First-principles data

MACE-MPA-0 (machine-learned potential) run on KCd₂Hg₂As₃ [R-3m, no. 166] finished: G_Hill = 11.74 GPa, VRH Young's modulus = 30.29 GPa, elastic constant C11 = 57.81 GPa, elastic constant C12 = 26.36 GPa, elastic constant C13 = 12.50 GPa, elastic constant C33 = 24.79 GPa
MACE-MPA-0 (machine-learned potential) run on NaCl-type tin monosulfide finished: G_Hill = 21.04 GPa, VRH Young's modulus = 56.29 GPa, elastic constant C11 = 117.5 GPa, elastic constant C12 = 28.08 GPa, elastic constant C44 = 12.02 GPa, Poisson's ratio from the Hill-averaged bulk and shear moduli = 0.338; vs experimental value: SnS (Pnma): shear modulus = 23.11 GPa (polycrystal, 97% dense, ultrasonic speeds), Young's modulus = 39.6 GPa (ultrasonic pulse echo), Poisson's ratio = 0.251 (polycrystal, 97% dense, ultrasonic longitudinal and transverse speeds)
PET-OMat-S (machine-learned potential) run on MgPb₃Sn₂Te₆ [P3m1, no. 156] finished: G_Hill = 18.49 GPa, VRH Young's modulus = 47.92 GPa, elastic constant C11 = 59.92 GPa, elastic constant C12 = 24.09 GPa, elastic constant C13 = 31.96 GPa, elastic constant C33 = 55.60 GPa
MACE-MPA-0 (machine-learned potential) run on Fe2Rh5Pd [I4/mmm] finished: G_Hill = 115.4 GPa, VRH Young's modulus = 294.7 GPa, highest Γ-point phonon frequency of the simulation cell = 251.1 1/cm, Poisson's ratio from the Hill-averaged bulk and shear moduli = 0.276, polycrystalline P-wave velocity = 5.883 km s⁻¹, transverse sound velocity vt of the polycrystalline aggregate = 3.270 km s⁻¹
MACE-MPA-0 (machine-learned potential) run on Ru₃Co₅ [Pmm2, no. 25] finished: G_Hill = 118.0 GPa, VRH Young's modulus = 301.8 GPa, Poisson's ratio from the Hill-averaged bulk and shear moduli = 0.279, polycrystalline P-wave velocity = 6.083 km s⁻¹, transverse sound velocity vt of the polycrystalline aggregate = 3.369 km s⁻¹, elastic-constant Debye temperature TD = 488.9 K
MACE-MPA-0 (machine-learned potential) run on Ca₂ScFe₃O₈ [Cm, no. 8] finished: G_Hill = 73.17 GPa, VRH Young's modulus = 188.4 GPa, Poisson's ratio from the Hill-averaged bulk and shear moduli = 0.288, polycrystalline P-wave velocity = 7.505 km s⁻¹, transverse sound velocity vt of the polycrystalline aggregate = 4.097 km s⁻¹, elastic-constant Debye temperature TD = 603.6 K
PBEsol run on LiIrGe₂O₆ [R3, no. 146] finished: G_Hill = 79.89 GPa, VRH Young's modulus = 205.8 GPa, elastic constant C11 = 306.8 GPa, elastic constant C12 = 118.1 GPa, elastic constant C13 = 101.1 GPa, elastic constant C33 = 222.1 GPa
PBEsol run on Ba6Tc2N6O [R-3] finished: G_Hill = 28.03 GPa, VRH Young's modulus = 72.15 GPa, elastic constant C11 = 115.5 GPa, elastic constant C12 = 42.00 GPa, elastic constant C13 = 31.85 GPa, elastic constant C33 = 78.40 GPa
CHGNet 0.3.0 (machine-learned potential) run on BaHfAs₂O₈ [P-3m1, no. 164] finished: G_Hill = 9.12 GPa, VRH Young's modulus = 25.90 GPa, elastic constant C11 = 93.08 GPa, elastic constant C12 = 86.12 GPa, elastic constant C13 = 27.96 GPa, elastic constant C33 = 59.96 GPa
BEEF-vdW run on α-cristobalite silica finished: G_Hill = 42.01 GPa, VRH Young's modulus = 72.93 GPa, elastic constant C11 = 67.09 GPa, elastic constant C12 = 3.56 GPa, elastic constant C13 = -3.04 GPa; vs experimental value: shear modulus = 39.1 GPa (Hill average of Brillouin-scattering elastic constants), Young's modulus = 65 GPa (low cristobalite, 296 K), C11 = 59.4 GPa (single crystal, Brillouin scattering), C12 = 3.8 GPa (Brillouin scattering), C13 = -4.4 GPa (Brillouin scattering)
r²SCAN run on CsH₃Cd₂S₂O₁₀ [C2/m, no. 12], on the lattice of CsH3Cu2S2O10 finished: G_Hill = 18.98 GPa, VRH Young's modulus = 48.90 GPa, Poisson's ratio from the Hill-averaged bulk and shear moduli = 0.288, polycrystalline P-wave velocity = 3.851 km s⁻¹, transverse sound velocity vt of the polycrystalline aggregate = 2.101 km s⁻¹
MACE-MPA-0 (machine-learned potential) run on NbPt₂Al₅ [I4/mmm, no. 139] finished: G_Hill = 66.89 GPa, VRH Young's modulus = 173.2 GPa, elastic constant C11 = 198.2 GPa, elastic constant C12 = 95.54 GPa, elastic constant C13 = 109.2 GPa, elastic constant C33 = 255.5 GPa
MACE-MPA-0 (machine-learned potential) run on AgCo3CuAl3 [P4mm] finished: G_Hill = 31.09 GPa, VRH Young's modulus = 86.92 GPa, elastic constant C11 = 150.7 GPa, elastic constant C12 = 149.0 GPa, elastic constant C13 = 127.2 GPa, elastic constant C33 = 168.9 GPa
PBEsol run on CsRbPtCl₄Br₂ [I-4m2, no. 119] finished: G_Hill = 6.95 GPa, VRH Young's modulus = 17.50 GPa, elastic constant C11 = 22.57 GPa, elastic constant C12 = 6.08 GPa, elastic constant C13 = 8.72 GPa
PET-OMAD-S+D3(BJ) (machine-learned potential) run on Al8P7As [Fmm2] finished: G_Hill = 41.34 GPa, VRH Young's modulus = 106.8 GPa, Poisson's ratio from the Hill-averaged bulk and shear moduli = 0.292, Vickers hardness (empirical model) = 6.242 GPa, polycrystalline P-wave velocity = 7.350 km s⁻¹, transverse sound velocity vt of the polycrystalline aggregate = 3.984 km s⁻¹
PET-OMat-S (machine-learned potential) run on BaSrMg5Hg5 [Pmmm] finished: G_Hill = 10.78 GPa, VRH Young's modulus = 29.21 GPa, Poisson's ratio from the Hill-averaged bulk and shear moduli = 0.354, polycrystalline P-wave velocity = 2.614 km s⁻¹, transverse sound velocity vt of the polycrystalline aggregate = 1.242 km s⁻¹, elastic-constant Debye temperature TD = 139.2 K
SevenNet-0 (machine-learned potential) run on V₄N [Pm-3m, no. 221], on the lattice of Mn4N finished: G_Hill = 71.62 GPa, VRH Young's modulus = 205.6 GPa, elastic constant C11 = 704.0 GPa, elastic constant C12 = 444.4 GPa, elastic constant C44 = 47.01 GPa, Poisson's ratio from the Hill-averaged bulk and shear moduli = 0.435
EAM (force field) run on PdNi₆ [C2/m, no. 12] finished: G_Hill = 68.08 GPa, VRH Young's modulus = 179.8 GPa, Poisson's ratio from the Hill-averaged bulk and shear moduli = 0.321, polycrystalline P-wave velocity = 5.231 km s⁻¹, transverse sound velocity vt of the polycrystalline aggregate = 2.688 km s⁻¹, elastic-constant Debye temperature TD = 396.5 K
EAM (force field) run on TaPd₇ [Fm-3m, no. 225] finished: G_Hill = 33.30 GPa, VRH Young's modulus = 93.76 GPa, elastic constant C11 = 183.2 GPa, elastic constant C12 = 162.1 GPa, elastic constant C44 = 68.35 GPa, Poisson's ratio from the Hill-averaged bulk and shear moduli = 0.408
MACE-MPA-0 (machine-learned potential) run on WNi₇ [P-6m2, no. 187] finished: G_Hill = 88.00 GPa, VRH Young's modulus = 233.5 GPa, elastic constant C11 = 356.9 GPa, elastic constant C12 = 176.2 GPa, elastic constant C13 = 139.9 GPa, elastic constant C33 = 394.9 GPa
MACE-MPA-0 (machine-learned potential) run on Cd₂HgS₃ [Imm2, no. 44] finished: G_Hill = 14.74 GPa, VRH Young's modulus = 40.28 GPa, Poisson's ratio from the Hill-averaged bulk and shear moduli = 0.367, polycrystalline P-wave velocity = 3.592 km s⁻¹, transverse sound velocity vt of the polycrystalline aggregate = 1.647 km s⁻¹, elastic-constant Debye temperature TD = 185.2 K
r²SCAN run on BaPbHgO₂Br₂ [Cm, no. 8] finished: G_Hill = 14.89 GPa, VRH Young's modulus = 38.91 GPa, Poisson's ratio from the Hill-averaged bulk and shear moduli = 0.307, polycrystalline P-wave velocity = 2.778 km s⁻¹, transverse sound velocity vt of the polycrystalline aggregate = 1.467 km s⁻¹
SevenNet-l3i5 (machine-learned potential) run on CaAgAs [P-6m2, no. 187] finished: G_Hill = 15.42 GPa, VRH Young's modulus = 41.84 GPa, ΔE (vs. P63mc phase) = 77.79 meV atom⁻¹, Poisson's ratio from the Hill-averaged bulk and shear moduli = 0.356, polycrystalline P-wave velocity = 3.645 km s⁻¹, transverse sound velocity vt of the polycrystalline aggregate = 1.723 km s⁻¹
SevenNet-l3i5 (machine-learned potential) run on Ag₂Cu₅ [C2/c, no. 15] finished: G_Hill = 29.01 GPa, VRH Young's modulus = 80.87 GPa, Poisson's ratio from the Hill-averaged bulk and shear moduli = 0.394, polycrystalline P-wave velocity = 4.227 km s⁻¹, transverse sound velocity vt of the polycrystalline aggregate = 1.768 km s⁻¹, elastic-constant Debye temperature TD = 249.2 K